## InGaAl₂O₆ (R3, No. 146), -3.6% equibiaxial strain in (101̄0)
DFT-PBEsol results
remark: doubtful
direction-averaged hole mass m_h (harmonic mean): 1.545 m_0

## TiW3O8 (P2/m)
DFT-PBEsol results
N(E) within ~0.4 eV of E_F: 0.430 states/eV per atom

## Sn₃MgO₄ (P4mm, No. 99)
PBE+D3(BJ) results
volume: 17.3 Å³ per atom

## β-WP₂, +2.4% [100] uniaxial strain, lateral dimensions fixed
DFT (LDA) results
remark: doubtful
strain energy per atom: 8.547 meV atom⁻¹

## SnGeSSe, two-dimensional (2D) nanosheet, ε_biax = +4% in plane
DFT (LDA) results
remark: doubtful
ionization energy: 5.32 eV

## CrFeB₂ (I4₁md, No. 109), ε_[110] = +1%, uniaxial
SevenNet-l3i5 (machine-learned potential) results
strain energy per atom: 0.904 meV atom⁻¹
uniaxial stress σ (positive in tension): 3.475 GPa

## SnZnO₂ (Cm, No. 8), at 12 GPa
DFT-HSE06 results
theoretical energy gap: 1.47 eV

## SbGa₃N₄ (Pm, No. 6)
PET-MAD-S 1.6 (machine-learned potential) results
Voigt–Reuss–Hill shear modulus: 50.66 GPa
Hill Young's modulus E_H: 133.7 GPa
Voigt-Reuss-Hill Poisson ratio ν_VRH: 0.320
longitudinal sound speed in the polycrystalline material: 5.538 km/s
S-wave velocity of the polycrystalline material: 2.852 km/s
elastic Debye temperature θ_D: 405.4 K

## beta-Ca
WC results
N(E) within ~0.2 eV of E_F: 1.691 states/eV per atom
Fermi velocity averaged over the Fermi surface: 2.987 10⁵ m/s

## MnGa₂Se₄ (I4̄2m, No. 121), -1.6% equibiaxial strain in (001)
SevenNet-0 (machine-learned potential) results
volume: 25.2 Å³ per atom
measured: unstrained MnGa2Se4 (I-4): volume = 24.76 Å³/atom (diffraction)

## GeSiO₄ (Pc, No. 7), +1.5% [010] uniaxial strain, lateral dimensions fixed
DFT-PBEsol results
direction-averaged hole mass m_h (harmonic mean): 2.595 m_0
strain energy per atom: 0.352 meV atom⁻¹
uniaxial stress σ (positive in tension): 0.625 GPa

## Mo₂Co₂Ni (I4/mmm, No. 139), (110) plane strained biaxially by +2.25%, remaining dimensions unchanged
CHGNet 0.3.0 (machine-learned potential) results
strain energy per atom: 18.95 meV atom⁻¹
mean in-plane stress σ_∥ (positive = tensile): 10.17 GPa

## CuV2S4 (Fd-3m), -1% biaxial strain in the (110) plane
DFT-r2SCAN results
N(E) within ~0.4 eV of E_F: 0.567 states/eV per atom
spin polarisation of the electronic states near the Fermi level: 92.23 %
largest single-site spin moment (m_max): 1.554 μ_B

## ZrNbW₂N₄ (Pmm2, No. 25)
DFT-PBE results
remark: doubtful: it includes the strain energy of another functional's geometry
enthalpy of formation: -0.84 eV per atom

## IrCuAl₃ (P3m1, No. 156), -3.6% equibiaxial strain in (101̄0)
PET-MAD-S 1.6 (machine-learned potential) results
strain energy per atom: 36.72 meV atom⁻¹
mean in-plane stress σ_∥ (positive = tensile): -11.40 GPa

## MgZn₄O₅ (R3m, No. 160), +3% equibiaxial strain in (0001)
MACE-MPA-0 (machine-learned potential) results
strain energy per atom: 15.76 meV atom⁻¹
mean in-plane stress σ_∥ (positive = tensile): 6.574 GPa

## MgZn₃S₄ (Pmc2₁, No. 26)
PBE+D4 results
remark: doubtful: it includes the strain energy of another functional's geometry
configurational energy (Pmn21 ordering taken as zero): 1.545 meV atom⁻¹

## rock-salt HfC (Fm-3m), at 20 GPa
DFT-PBEsol results
remark: without LO-TO splitting
highest Γ-point phonon frequency: 517 cm⁻¹

## MoTe₂, two-dimensional (2D) nanosheet
DFT (LDA) results
remark: without LO-TO splitting
highest Γ-point phonon frequency: 295 cm⁻¹

## Fe2Co2PtAu3 (P4mm)
DFT-PBE results
N(E) within ~0.2 eV of E_F: 0.589 states/eV per atom
spin polarisation of the electronic states near the Fermi level: -50.53 %
largest single-site spin moment (m_max): 3.025 μ_B

## trigonal Se (P3221), +3% uniaxial strain along [11-20], other dimensions held
PBE+D3(BJ) results
remark: doubtful
total (electronic + ionic) dielectric constant: 22.5
measured: unstrained Se (trigonal, P3121): static permittivity = 8.5

## Sr₂SnPbO₆ (Fm3̄m, No. 225)
MACE-MPA-0+D3(BJ) (machine-learned potential) results
frequency of the lowest Γ-point optical mode (negative values denote imaginary frequencies): -199.4 cm⁻¹

## HAlO₂ (Pmn2₁, No. 31)
HSE06@PBE results
theoretical energy gap: 7.88 eV

## TaNbRu₆ (P4/mmm, No. 123)
PET-MAD-S 1.6 (machine-learned potential) results
stiffness matrix element C44: 148.6 GPa
Voigt-Reuss-Hill Poisson ratio ν_VRH: 0.341
longitudinal sound speed in the polycrystalline material: 5.322 km/s
S-wave velocity of the polycrystalline material: 2.617 km/s
elastic Debye temperature θ_D: 358.3 K

## Ag₂NiSn (F4̄3m, No. 216)
MACE-MPA-0 (machine-learned potential) results
remark: without LO-TO splitting
highest Γ-point phonon frequency: 149 cm⁻¹

## Zr₆C₅N (C2/m, No. 12)
DFT (LDA) results
volume: 12.4 Å³ per atom

## CdHgS₂ (P3m1, No. 156), ε_[0001] = -2%, uniaxial
PET-MAD-S 1.6 (machine-learned potential) results
strain energy per atom: 1.886 meV atom⁻¹
uniaxial stress σ (positive in tension): -1.131 GPa

## CdMg₃S₃Te (P3m1, No. 156), (0001) plane strained biaxially by +2%, remaining dimensions unchanged
DFT (LDA) results
electron effective mass: 0.18 m_0

## TiSiO₄ (F4̄3m, No. 216)
rigid-ion Morse (force field) results
volume: 20.0 Å³ per atom

## Eu2STe (P4/mmm)
TPSS results
total magnetic moment per atom: 3.49 μ_B/atom

## Cs₂NiP₂O₇ (Cc, No. 9)
DFT-r2SCAN results
total magnetic moment per atom: 0.17 μ_B/atom

## TiCuAl2 (R3m)
PET-OMat-S (machine-learned potential) results
frequency of the lowest Γ-point optical mode (negative values denote imaginary frequencies): 86.52 cm⁻¹